NaCuF4 [C2/m]; hybrid DFT (HSE06); calculated Eg (direct): 4.09 eV
PbHfCl6 [P-31c]; r2SCAN+rVV10; magnetic moment: 0.00 μB/atom
tetragonal CaSi2; DFT-PBE; volume per atom: 20.8 A^3/atom [measured: CaSi2 (P-3m1): volume 22.25 Å³/atom (diffraction)]
CaSO4 [P6222]; hybrid DFT (HSE06); calculated Eg (direct): 7.60 eV
Fe2GeSe4 [Pmn21]; DFT (r2SCAN); calculated electronic band gap: 0.48 eV
NaBeAsO4 [Pc]; hybrid DFT (HSE06); calculated electronic band gap: 6.34 eV
Rb2AuAs [Cmcm]; DFT (r2SCAN); volume per atom: 33.0 A^3/atom
Na3Mn2Sb3O12 [R3]; r2SCAN+U (remark: the magnetic order is undecided); maximum atomic magnetic moment μ_max: 4.26 μB; saturation magnetic polarisation Js: 0.10 T; energy of the lowest non-ferromagnetic order relative to the ferromagnetic state: -8 meV per magnetic atom
Bi2ScS4Cl [C2/m]; r2SCAN+D3; mass density: 5.69 g/cc; E_compound − E_competing phases: 11 meV per atom
Na3GdCl6 [R-3]; r2SCAN+rVV10; mass density: 2.78 g/cc; E_compound − E_competing phases: 29 meV per atom; cohesive energy: 3.89 eV per atom
Fe2P-type Mn2P, double counting: fixed, kelvin: 600; PBEsol+DMFT at 600 K with a fixed double counting, paramagnetic; DMFT bandgap Eg in the PM phase: 0.0 eV; largest PM-state long-lived site magnetic moment along one axis calculated with DMFT: 3.0 μB; largest DMFT instantaneous on-site magnetic moment (z component): 3.25 μB [measured: Mn2P (P-62m): band gap 0 eV (a metal, no gap)]
SrMnO3 [P63/mmc]; r2SCAN+U; maximum atomic magnetic moment μ_max: 2.52 μB; saturation magnetic polarisation Js: 0.00 T; energy of the lowest non-ferromagnetic order relative to the ferromagnetic state: -115.2 meV per magnetic atom [measured: SrMnO3 (Pm-3m): ordered moment 2.6 μB (for Mn, 77 K, neutron diffraction)]